Calculated properties

PET-OMat-S+D3(BJ) (machine-learned potential) run on GeSi2O6 (C222) finished: volume = 14.7 Å³ per atom
PET-MAD-S 1.6 (machine-learned potential) run on hexagonal KSn₂AsBr₂ (P-6m2) finished: energy of formation = -0.85 eV per atom
r2SCAN+D4 run on Cd2Mg2S3Te (Pmmm) finished: density of states within about 0.2 eV of the Fermi level = 0.056 states/eV per atom
r2SCAN run on K2NiF4-type Sr₂ZrO₄, biaxial ε_∥ = -3%, (001) plane finished: volume = 14.9 Å³ per atom
PBEsol run on orthorhombic SrBiO₂I (Cmcm), -1.5% [100] uniaxial strain finished: volume = 22.3 Å³ per atom [observed: unstrained SrBiO2I (Cmcm): volume 22.80 Å³/atom (diffraction)]
optB88-vdW run on CaCdPF (P4/nmm) finished: energy of formation = -1.96 eV per atom
rSCAN run on orthorhombic lead iron tantalum oxide (Pb₂FeTaO₆) (Pmm2), biaxial ε_∥ = -1%, (010) plane (remark: not the ground state) finished: net moment = 0.48 μB per atom
PBE+D3(BJ) run on trigonal Au₂CuClBr₂ (P3m1) finished: energy of formation = 0.00 eV per atom
PBEsol+D3(BJ) run on Ag2Se (Pn-3m), at 0.5 GPa finished: volume = 27.8 Å³ per atom [observed: Ag2Se (P212121) at ambient pressure: volume 19.86 Å³/atom (290 K, diffraction)]
PBE run on InAgSi2O6 (I-42m) finished: volume = 9.5 Å³ per atom
HSE06 run on rhombohedral silver titanium tungsten oxide (Ag₂TiWO₆) (R3) finished: calculated band gap = 2.99 eV
PBEsol+D3 run on orthorhombic MgGa₂GeN₄ (Pmm2) (remark: without LO-TO splitting) finished: top optical phonon = 756 cm⁻¹
PBE run on monoclinic TiSiO₄ (P2), biaxial ε_∥ = +3%, (010) plane finished: calculated smallest direct gap = 3.605 eV
r2SCAN+rVV10 run on orthorhombic Al₄PAs₂Sb (Pmm2) (remark: doubtful: it includes the strain energy of another functional's geometry) finished: energy of formation = -0.50 eV per atom
PBE run on VWO5 (Amm2) (remark: doubtful: it includes the strain energy of another functional's geometry) finished: energy of formation = -2.20 eV per atom
PBE run on orthorhombic manganese rhodium palladium phosphide (MnRh₃Pd₃P₄) (Amm2) finished: lattice constant a = 3.484 Å, lattice constant b = 7.214 Å, lattice constant c = 12.49 Å